GGA-PBE predicts that TiO2 in P4_2/nmc (at a pressure of 10 GPa) has a cell volume per atom of 9.5 Å^3/atom. Measurements on TiO2 (P42/mnm) at ambient pressure find a volume of 10.41 Å³/atom (diffraction). GFN1-xTB (tight binding) predicts that Al5P4As in I-4m2 (remark: without LO-TO splitting) has a top zone-centre optical mode of 424 1/cm. PET-OMAD-S (machine-learned potential) gives In3GaP3As in Amm2 an E_f of -0.23 eV/atom. r²SCAN gives Ti2VMoN2 in Imm2 (+1% strain applied along the [010] axis) a lattice constant a of 4.025 Å, a b-axis lattice constant of 4.296 Å, a length of lattice vector c of 8.307 Å, a crystal density of 6.257 g/cc, a mean nearest-neighbour distance of 2.007 Å and a distance from titanium to the closest atom in its first coordination shell of 2.013 Å. PET-MAD-S 1.6 (machine-learned potential) predicts that AlF3 in Pm-3m (biaxial ε_∥ = +1%, (001) plane) has a cell volume per atom of 11.9 Å^3/atom. When unstrained AlF3 (R-3c) is measured, the volume is 10.90 Å³/atom (diffraction). LDA predicts that a nanosheet of TaInPI (remark: doubtful) has a work function Φ of 3.52 eV. GGA-PBEsol predicts that monoclinic InGaO3 in C2/m (biaxial ε_∥ = +1.6%, (001) plane) has a cell volume per atom of 12.6 Å^3/atom. Experimentally, unstrained InGaO3 (P63/mmc) has a volume of 11.42 Å³/atom (diffraction). HSE06 predicts that Sn4ZnSe5 in I4/mmm has a theoretical electronic band gap of 0.40 eV. LDA gives SrScSn2Si2 in Amm2 (-0.5% biaxial strain in the (001) plane) (remark: doubtful) an E_strain of 0.438 meV/atom. GGA-PBE predicts that Nb8MnOs6 in Cmm2 has a theoretical E_g sampled on the k-grid (possibly larger than the full-zone gap, set to 0 when less than 0.1 eV) of 0.00 eV. r²SCAN+D3(BJ) gives α-BeCl2 in Ibam (+1% biaxial strain in the (100) plane) a lowest Γ-point phonon frequency excluding acoustic modes (imaginary reported as negative) of 76.28 1/cm. GFN1-xTB (tight binding) gives SnSi4C5 in R3m (-0.8% strain applied along the [0001] axis) a theoretical electronic band gap of 1.90 eV. GGA-PBE gives Pb5S3Te2 in R-3m (+1.6% biaxial strain in the (0001) plane) a cell volume per atom of 30.7 Å^3/atom. LAK predicts that GaTaCl8 in P2 (remark: doubtful: it includes the strain energy of another functional's geometry) has an E_f of -1.56 eV/atom. LDA predicts that In4GaAl2P7 in R3m (uniaxial [11-20] strain of +3%, laterally clamped) has a theoretical E_g^dir of 0.339 eV. HSE06@PBE predicts that GeO2 in P6_322 has a theoretical electronic band gap of 4.95 eV. Measurements on GeO2 (rutile, P42/mnm) find a band gap of 4.68 eV (10 K, optical absorption). rigid-ion Morse (force field) predicts that cubic SrTiO3 in Pm-3m (biaxial ε_∥ = +2.4%, (110) plane) has a lowest Γ-point phonon frequency excluding acoustic modes (imaginary reported as negative) of 142.7 1/cm. PET-MAD-S 1.6 (machine-learned potential) gives HfZrTiN3 in P3m1 (-2% strain applied along the [0001] axis) a cell volume per atom of 11.1 Å^3/atom. PET-OMat-S (machine-learned potential) predicts that Co3Cu3Cd2N2 in P-4m2 (+2.4% (001) biaxial strain, out-of-plane dimension fixed) has an E_strain of 13.84 meV/atom and a mean in-plane stress σ_∥ (positive = tensile) of 7.247 GPa. GGA-PBEsol predicts that Fe4RhCo3 in P4/mmm (biaxial ε_∥ = -1.2%, (001) plane) has a cell volume per atom of 11.4 Å^3/atom. PET-MAD-S 1.6 (machine-learned potential) predicts that HfZrN2 in P4/mmm has an E_f of -1.94 eV/atom. SevenNet-l3i5 (machine-learned potential) gives MoTi4V2N7 in R3m a cell volume per atom of 9.5 Å^3/atom. PET-OMat-S (machine-learned potential) predicts that PbSnS2 in R-3m (biaxial ε_∥ = +1%, (11-20) plane) has an E_strain of 1.562 meV/atom and a mean in-plane stress σ_∥ (positive = tensile) of 0.937 GPa. r²SCAN+D3(BJ) gives AuCuSn2 in P3m1 (-2% strain applied along the [0001] axis) an electronic density of states near the Fermi level (within about 0.4 eV) of 0.314 states/eV per atom.